[rVV10] CN2OS2 (space group P212121, #19), external pressure of 4 GPa (remark: without LO-TO splitting): highest phonon wavenumber at q = 0 (without LO–TO splitting) = 2145 cm^-1
[HSE12s] NiScZn4 (space group P-6m2, #187), cell parameters taken from YNiZn4: calculated Eg = 0.00 eV
[DFT-LDA] C6NbSi5 (space group P3m1, #156): volume per atom = 10.8 Å³/atom
[PET-OMAD-S (machine-learned potential)] Cu2MgTa (space group Fm-3m, #225): volume per atom = 14.4 Å³/atom
[HSE06 hybrid DFT] Ag3HfS4 (space group P-43m, #215): Hill-averaged Poisson ratio = 0.310, speed of sound (longitudinal, polycrystalline) = 2.826 km/s, transverse acoustic velocity vT in polycrystalline form = 1.484 km/s, Debye temperature from elastic wave velocities = 160.2 K
[PET-MAD-S 1.6 (machine-learned potential)] MgZr3 (space group I4/mmm, #139), (001) plane strained biaxially by -0.75%: energy relative to the unstrained structure = 0.395 meV per atom, mean in-plane normal stress in the tension-positive convention = -0.393 GPa
[PET-MAD-S 1.6+D3(BJ) (machine-learned potential)] Br8MgPb2Zn (space group C2/m, #12), -1.5% uniaxial strain parallel to [010]: energy relative to the unstrained structure = 0.967 meV per atom, uniaxial stress (+ tensile, − compressive) = -0.674 GPa
[SevenNet-0 (machine-learned potential)] Cd3Hg2SeTe4 (space group R3m, #160), biaxially strained by -2.4% in the (10-10) plane, cell otherwise fixed: frequency of the lowest Γ-point optical mode (negative values denote imaginary frequencies) = 14.51 cm^-1
[PET-OMat-S (machine-learned potential)] Hg3Mg4S6Se (space group R3m, #160), external pressure of 1 GPa: frequency of the lowest Γ-point optical mode (negative values denote imaginary frequencies) = 16.93 cm^-1
[HSEsol] AlIr2MnY (space group I-4m2, #119) (remark: not the ground state): volume per atom = 17.7 Å³/atom
[HSE06 hybrid DFT] BaCdO2 (space group R-3m) (remark: doubtful: it includes the strain energy of another functional's geometry): E_f = -1.75 eV per atom
[r2SCAN meta-GGA] Ga2InLaPd (space group I-4m2, #119): frequency of the lowest Γ-point optical mode (negative values denote imaginary frequencies) = 62.78 cm^-1
[HSE06 hybrid DFT] Li3S3Sc2Te3Y (space group P31m, #157), (10-10) plane strained biaxially by -1.6%: volume per atom = 24.1 Å³/atom
[HSE06 hybrid DFT] NiSn (space group P63/mmc, #194), cell parameters taken from PtSn: calculated Eg = 0.00 eV
[r2SCAN meta-GGA] B4TaY (space group P6/mmm, #191): E_f = -0.79 eV per atom
[r2SCAN meta-GGA] Ag2CuSSe3Si (space group Cm, #8): N(E) within ~0.2 eV of EF = 0.661 states/eV per atom
[BEEF-vdW] AgAu2Zn (space group C2/m, #12): N(E) within ~0.2 eV of EF = 0.312 states/eV per atom, mean Fermi speed = 11.17 10⁵ m/s, orientationally averaged unscreened plasma frequency = 8.162 eV, direction-averaged resistivity scaling figure of merit (ρ0λ) = 9.156 10⁻¹⁶ Ω m²
[DFT (PBEsol)] LaTlSe2 (space group R-3m): bulk modulus B0 = 40 GPa
[MS0] BeHg3Te4 (space group I-42m, #121): volume per atom = 30.7 Å³/atom
[SevenNet-0 (machine-learned potential)] GaPt2Zn2 (space group P-3m1, #164): elastic stiffness coefficient c44 = 14.45 GPa, Hill-averaged Poisson ratio = 0.416, speed of sound (longitudinal, polycrystalline) = 3.563 km/s, transverse acoustic velocity vT in polycrystalline form = 1.347 km/s, Debye temperature from elastic wave velocities = 178.0 K
[MACE-MPA-0 (machine-learned potential)] Ge3SiW8 (space group P422, #89): bulk modulus B0 = 338 GPa
[DFT (PBEsol)] LiRbSe (space group P-6m2, #187): orientationally averaged refractive index in the long-wavelength limit = 2.003, optical anisotropy Δn (ne − no) = 0.030
[PET-OMAD-S (machine-learned potential)] SrMgAg2Ga2 (space group P-3m1): frequency of the lowest Γ-point optical mode (negative values denote imaginary frequencies) = 62.18 cm^-1
[PET-OMat-S (machine-learned potential)] Pd2Pt (space group Cmcm, #63), -3% uniaxial strain parallel to [001]: volume per atom = 15.3 Å³/atom
[DFT (PBEsol)] BaMgTe2 (space group R3m, #160): E_f = -1.24 eV per atom
[RS-DDH] In2LiSbTe2 (space group I-4m2, #119), biaxially strained by +1.5% in the (110) plane, cell otherwise fixed: calculated Eg = 1.00 eV
[HSE06 hybrid DFT] Al2GaZn2 (space group P2/m, #10): calculated Eg = 0.00 eV
[HSE06 hybrid DFT] AsO6SbSr (space group P312, #149), cell parameters taken from BaSbAsO6: calculated Eg = 4.71 eV
[r2SCAN meta-GGA] InGaBP3 (space group P63mc), -2% biaxial strain in the (0001) plane: frequency of the lowest Γ-point optical mode (negative values denote imaginary frequencies) = 41.76 cm^-1
[PET-OMat-S (machine-learned potential)] La3LuO6 (space group P3m1, #156), +2.4% uniaxial strain parallel to [0001]: volume per atom = 15.8 Å³/atom
[DFT (PBEsol)] Sc2Zr2FeRuCo2 (space group I4mm): bulk modulus B0 = 154 GPa
[r2SCAN meta-GGA] Sc2O3 (space group C2/m): volume per atom = 12.0 Å³/atom [experiment: Sc2O3 (Ia-3): volume 11.92 Å³/atom (diffraction)]